Computed values

Within LDA, rutile IrO2 (uniaxial strain ε = -1% along [100]) is found to have a volume of 10.4 Å³ per atom. As measured, unstrained IrO2 (P42/mnm) has a volume of 10.68 Å³/atom (diffraction). Within PBEsol, Te (P3121) is found to have a volume of 32.1 Å³ per atom. In experiments on Te (P3121), the volume is 33.94 Å³/atom (diffraction). Within SevenNet-l3i5 (machine-learned potential), hexagonal In2FeZr6 (No. 189) is found to have a volume of 21.7 Å³ per atom. BaAs2InS4 (I222) was studied in PBEsol, where its volume equals 23.5 Å³ per atom. orthorhombic Sc4Sb3Se (No. 25) was studied in r²SCAN-L, where its volume equals 24.6 Å³ per atom. tetragonal YGe2 (No. 139) was studied in HSE03, where its volume equals 23.2 Å³ per atom. monoclinic InKSTe (No. 9) was studied in sX-LDA, where its volume equals 32.3 Å³ per atom. Sc3Zn2Ga (P-3m1) was studied in MS1, where its volume equals 18.8 Å³ per atom. Sn3SeS2 (C2/m) was studied in PBEsol, where its volume equals 24.5 Å³ per atom. delafossite CoPtO2 (under 10 GPa pressure) was studied in PET-OMat-S (machine-learned potential), where its volume equals 10.0 Å³ per atom. Within r2SCAN, LiIBr2 (P63/mmc) (-2% uniaxial strain along [1-100]) is found to have a volume of 31.2 Å³ per atom. Within r2SCAN, monoclinic AlPt2Pd2 (No. 12) is found to have a volume of 14.8 Å³ per atom. Within PBEsol, Sr2Al3Sn (R-3m) is found to have a volume of 24.1 Å³ per atom. Within r2SCAN, tetragonal Mg4Rb2KCsP4 (No. 107) is found to have a volume of 27.1 Å³ per atom. Within SevenNet-l3i5 (machine-learned potential), Pd4S (P-421c) (+2% uniaxial strain along [110]) is found to have a volume of 15.4 Å³ per atom. Within PBEsol, tetragonal Al5AuLa (No. 123) is found to have a volume of 19.8 Å³ per atom.